Simulation summary

Mg3B2O6 (Pnnm, no. 58), -3% biaxial strain in the (010) plane
functional: PET-OMat-S (machine-learned potential)
total energy per atom referenced to zero strain: 17.95 meV/atom
⟨σ_∥⟩ (tension positive): -10.35 GPa

Sn3S4Se2 (Cm, no. 8), -2.25% biaxial strain in the (001) plane
functional: GW (G0W0@PBE)
calculated E_g (direct): 1.628 eV

PbSiAs2 (R3m, no. 160), at 1.5 GPa
functional: PET-MAD-S 1.6+D3(BJ) (machine-learned potential)
volume per atom: 27.5 Å^3/atom

Ge2As2Te5 (P-3m1, no. 164), +3% uniaxial strain along [11-20]
functional: LDA
total energy per atom referenced to zero strain: 5.422 meV/atom
uniaxial stress σ (positive in tension): 2.308 GPa

Zr8O13 (R-3, no. 148)
functional: vdW-DF2
volume per atom: 15.5 Å^3/atom

ScInN2 (R-3m, no. 166)
functional: r²SCAN
average electron effective mass: 0.73 mₑ

Ta2NbMoP4 (P3m1, no. 156), +4.5% biaxial strain in the (0001) plane, other dimensions held
functional: WC
calculated bandgap: 0.00 eV

SrCaTi2O6 (P4/mmm, no. 123)
functional: r²SCAN
remark: doubtful: it includes the strain energy of another functional's geometry
ΔH_f: -3.44 eV atom⁻¹

EuZnGe (Immm, no. 71)
functional: MACE-MPA-0 (machine-learned potential)
volume per atom: 23.4 Å^3/atom

h-BN (P6_3/mmc, no. 194), +3.38% shear strain between [11-20] and [1-100]
functional: GGA-PBE
calculated E_g (direct): 3.488 eV
measured: BN (hexagonal (h-BN), P63/mmc): smallest direct gap 6.4 eV (film, 300 K, photocurrent spectroscopy)

AlMoCo4 (F-43m, no. 216)
functional: LDA (VWN)
mean density of states in a window of roughly ±0.2 eV centred on E_F: 1.394 states/eV per atom
largest atomic spin magnetic moment: 0.000 μ_B

Ca3Cd8 (Im-3m, no. 229)
functional: LDA
remark: doubtful
mean density of states in a window of roughly ±0.4 eV centred on E_F: 0.482 states/eV per atom

Si8Ge7C (F-43m, no. 216)
functional: GGA-PBEsol
unit cell dimension a: 10.82 angstrom
crystal density: 3.906 g/cm3
⟨d_NN⟩: 2.262 angstrom
shortest center-to-vertex distance in the Ge coordination polyhedron: 2.348 angstrom
first-shell Ge bond distance (max.): 2.439 angstrom

In4S3Se3 (R32)
functional: GGA-PBE
remark: doubtful
elastic stiffness constant C44: 13.57 GPa
ν (Hill average): 0.371
v_L (polycrystal): 4.024 km/s
polycrystalline transverse sound velocity: 1.822 km/s
Debye temperature from elastic constants: 209.7 K

Ga3AlP3As (R3m, no. 160), -4.5% biaxial strain in the (11-20) plane, other dimensions held
functional: PW91
calculated E_g (direct): 1.384 eV

SiGe3O8 (C2, no. 5)
functional: r²SCAN
directionally averaged hole effective mass (harmonic mean): 2.714 mₑ